According to vdW-DF2, PtPdNi2Si4 (Pm) has an atomic volume of 15 Å³ per atom.
At the AM05 level, zinc-blende GaAs (F-43m) shows a theoretical energy band gap of 0.4 eV. Experimentally, it has a band gap of 1.42 eV (sphalerite, 298 K).
At the DFT (PBE) level, Cu$_3$Ge (P$\bar{6}$m2, #187) (-1.5% biaxial strain in the (0001) plane) shows an atomic volume of 13 Å³ per atom.
At the EAM (force field) level, Fe$_5$Pd$_4$Pt (P4/mmm, #123) (remark: without LO-TO splitting) shows a highest optical phonon frequency at Γ of 242 cm-1.
At the r²SCAN+SOC level, C15 TaV$_2$ shows a density of states within about 0.2 eV of the Fermi energy of 1.203 states/eV per atom.
According to DFT (LDA), ordered Ga$_{0.5}$Al$_{0.5}$As (R3m, #160) has an atomic volume of 22 Å³ per atom.
At the DFT (LDA) level, Li$_6$CdCl$_8$ (Fm$\bar{3}$m, #225) (on the lattice of Li6MgCl8) shows a mean NN distance of 2.496 Å and an average nearest-neighbor distance at the 6-coordinate Cd site of 2.557 Å.
According to DFT (PBEsol), SrCaZr$_2$O$_6$ (P4/mmm, #123) (remark: doubtful) has a hole effective mass (harmonic mean over directions) of 1.270 m_0.
At the SevenNet-0 (machine-learned potential) level, In2GaSb3 (Imm2) shows a Debye temperature from elastic wave velocities of 160.8 K.
At the SevenNet-0 (machine-learned potential) level, Hf$_2$Ti$_2$NbN$_5$ (R3m, #160) shows an atomic volume of 11 Å³ per atom.
At the EAM (force field) level, TiTa$_3$Mo$_4$ (Cmm2, #35) (+1% biaxial strain in the (010) plane) shows an atomic volume of 17 Å³ per atom.
At the DFT (r2SCAN) level, SrIn$_2$ (P6/mmm, #191) shows an atomic volume of 31 Å³ per atom.
According to B3PW91, SnSSe (P6$_3$mc, #186) (+1.6% biaxial strain in the (0001) plane, other dimensions held) has a theoretical direct gap E$_g$,dir of 2.003 eV.
According to DFT (PBE), CdIn (P$\bar{6}$m2, #187) has an atomic volume of 26 Å³ per atom.
At the DFT (PBEsol) level, PNbSb2O10 (Pm) (remark: doubtful) shows a density of states within about 0.4 eV of the Fermi energy of 0.084 states/eV per atom.
At the optB88-vdW level, HfMn$_6$Sn$_6$ (P6/mmm, #191) shows a maximum spin magnetic moment on a single atom of 2.213 μ_B. Measurements on HfMn6Sn6 (P6/mmm) find an ordered moment of 2.18 μB (for Mn, at 2 K, by neutron diffraction).